First-principles data

crystal & symmetry & system & method & remark & result & observed \\
\hline
cubic CaNi3Ti4O12 & Im-3, No. 204 & - & PBE+U & - & cell volume per atom 10 Å³/atom & - \\
monoclinic ordered Ta0.5Nb0.5Sb & Cm, No. 8 & - & PBE & - & heat of formation -0.1 eV per atom & - \\
trigonal In2GaP2Sb & P3m1, No. 156 & - & PBEsol & doubtful & Voigt–Reuss–Hill shear modulus 30.14 GPa; Young's modulus (Voigt–Reuss–Hill average) 77.34 GPa; second-order elastic constant C11 104.9 GPa; second-order elastic constant C12 38.09 GPa; second-order elastic constant C13 32.85 GPa; second-order elastic constant C33 118.0 GPa & - \\
α-Ti & P63/mmc & +1.5% biaxial strain in the (0001) plane, other dimensions held & PBE & - & frequency of the lowest Γ-point optical mode (negative values denote imaginary frequencies) 135.6 cm⁻¹ & - \\
hexagonal RbFeCl3 & P63/mmc, No. 194 & - & PBEsol & - & cell volume per atom 24 Å³/atom & - \\
monoclinic YInGa2O6 & Cm, No. 8 & - & PBE & - & cell volume per atom 13 Å³/atom & - \\
tetragonal BaSrTi2O6 & P4/mmm, No. 123 & ε_biax = +1.5% in the (001) plane & LDA & - & strain energy per atom 6.099 meV per atom; mean in-plane normal stress in the tension-positive convention 5.596 GPa & - \\
hexagonal AgAu4Pd & P-6m2, No. 187 & under 6 GPa & r2SCAN & doubtful & average DOS within approximately ±0.2 eV of the Fermi level 0.304 states/eV per atom & - \\
In2AlN3 & P-3m1 & at 8 GPa & GLLB-SC & - & theoretical VBM–CBM gap 2.2 eV & - \\
monoclinic HfTi2VO8 & Pm, No. 6 & - & HSEsol & - & theoretical VBM–CBM gap 2.7 eV & - \\
rhombohedral LuBiSc2O6 & R32, No. 155 & at the lattice parameters of TiBiSc2O6 & PBE & - & mean distance to the closest neighbouring atom 2.116 Å; average Lu-site bond length (3 nearest neighbors) 2.141 Å & - \\
orthorhombic Ni3Ag3Sn2 & Pmm2, No. 25 & - & PBEsol & - & heat of formation 0.0 eV per atom & - \\
hcp Ag & P63/mmc, No. 194 & uniaxial strain ε = -0.5% along [0001] & LDA & - & cell volume per atom 16 Å³/atom & unstrained Ag (P63/mmc): volume = 17.81 Å³/atom (diffraction) \\
rhombohedral Al4C3 & - & - & mBJ & - & theoretical VBM–CBM gap 2.0 eV & band gap = 2.3 eV (single crystal, optical absorption) \\
wurtzite AlAs & P63mc, No. 186 & - & LDA & without LO-TO splitting & highest phonon wavenumber at q = 0 (without LO–TO splitting) 364 cm⁻¹ & AlAs (zinc blende, F-43m): highest zone-centre phonon = 363 cm⁻¹ (Raman) \\
delafossite InCuO2 & R-3m & - & MACE-MPA-0 (machine-learned potential) & - & cell volume per atom 14 Å³/atom & volume = 13.60 Å³/atom (diffraction) \\